Calculated properties

BaBiO3 (Pm-3m, No. 221); r²SCAN; lattice parameter a: 4.375 angstrom; density: 7.821 g/cc; average nearest-neighbor distance: 2.369 angstrom; shortest O–X distance (X in the first shell): 2.187 angstrom; maximum distance from O to its first-shell neighbors: 2.187 angstrom [expt.: BaBiO3 (orthorhombic): density 7.88 g/cm³]
CoNiRhSe4 (Cm, No. 8); r²SCAN; lattice parameter a: 12.17 angstrom; unit-cell edge length b: 3.586 angstrom; cell parameter along the c axis: 6.242 angstrom; cell angle beta (conventional cell): 118.8 deg
Cu3Au-type ZrIr3; GGA-PBEsol; lattice parameter a: 3.935 angstrom; density: 18.20 g/cc; average nearest-neighbor distance: 2.783 angstrom [expt.: a = 3.943 Å (Cu3Au type)]
GdNbO4 (C2/c), +1% uniaxial strain along [010]; GGA-PBEsol; lattice parameter a: 7.040 angstrom; unit-cell edge length b: 11.14 angstrom; cell parameter along the c axis: 5.072 angstrom; density: 6.956 g/cc; average nearest-neighbor distance: 1.956 angstrom; shortest Gd–X distance (X in the first shell): 2.322 angstrom [expt.: GdNbO4 (C2/c): b = 11.09 Å (diffraction, on the paper's own axes)]
Ga7P4Sb3 (R3m, No. 160), (11-20)-plane biaxial strain: +1.5%; r²SCAN; lattice parameter a: 4.101 angstrom; cell parameter along the c axis: 70.91 angstrom; density: 4.770 g/cc; average nearest-neighbor distance: 2.447 angstrom; shortest Sb–X distance (X in the first shell): 2.569 angstrom; maximum distance from Sb to its first-shell neighbors: 2.692 angstrom
Pb5SO8 (P21/c), -1% biaxial strain in the (001) plane; GGA-PBEsol; lattice parameter a: 7.271 angstrom; unit-cell edge length b: 11.55 angstrom; cell parameter along the c axis: 11.66 angstrom; density: 8.111 g/cc; average nearest-neighbor distance: 1.979 angstrom; shortest S–X distance (X in the first shell): 1.491 angstrom [expt.: Pb5SO8 (P21/c): a = 7.297, b = 11.698, c = 11.498 Å (diffraction, on the paper's own axes); unstrained Pb5SO8 (monoclinic, P21/c): density 8.1047 g/cm³ (single crystal)]
Au2In3Sb2 (Fmm2, No. 42), external pressure of 4 GPa; GGA-PBEsol; lattice parameter a: 4.607 angstrom; unit-cell edge length b: 4.610 angstrom; cell parameter along the c axis: 28.48 angstrom; density: 10.79 g/cc; average nearest-neighbor distance: 2.969 angstrom; shortest Au–X distance (X in the first shell): 2.906 angstrom
Ni2SiO4 (Fd-3m), at 10 GPa; HSE; lattice parameter a: 7.940 angstrom; density: 5.560 g/cc; average nearest-neighbor distance: 1.752 angstrom; shortest O–X distance (X in the first shell): 1.639 angstrom; maximum distance from O to its first-shell neighbors: 1.639 angstrom; relative volume change: -3.996 % [expt.: Ni2SiO4 (Fd-3m) at ambient pressure: a = 8.044 Å (single crystal, 296 K, single-crystal X-ray diffraction at 23 C); Ni2SiO4 (spinel, Fd-3m) at ambient pressure: density 5.351 g/cm³ (single crystal, 298 K)]
MgTiF6 (P-31c, No. 163), +1.5% axial strain in the [0001] direction; HSE; lattice parameter a: 5.007 angstrom; cell parameter along the c axis: 9.339 angstrom; density: 3.049 g/cc; average nearest-neighbor distance: 1.888 angstrom; shortest Mg–X distance (X in the first shell): 2.005 angstrom; maximum distance from Mg to its first-shell neighbors: 2.005 angstrom
TaMoN (P4/nmm); r²SCAN; lattice parameter a: 3.081 angstrom; cell parameter along the c axis: 7.830 angstrom; density: 13.00 g/cc; average nearest-neighbor distance: 2.196 angstrom; shortest N–X distance (X in the first shell): 2.191 angstrom; maximum distance from N to its first-shell neighbors: 2.269 angstrom [expt.: a = 3.081, c = 7.8 Å (diffraction)]
LaSc3As4Se4 (Pm, No. 6), (010)-plane biaxial strain: +2.25%; HSE; lattice parameter a: 7.231 angstrom; unit-cell edge length b: 3.722 angstrom; cell parameter along the c axis: 9.674 angstrom; density: 5.673 g/cc; average nearest-neighbor distance: 2.722 angstrom; shortest Se–X distance (X in the first shell): 2.762 angstrom
MgVO3 (R-3), no spin; r²SCAN; lattice parameter a: 4.946 angstrom; cell parameter along the c axis: 13.90 angstrom; density: 4.170 g/cc; average nearest-neighbor distance: 1.876 angstrom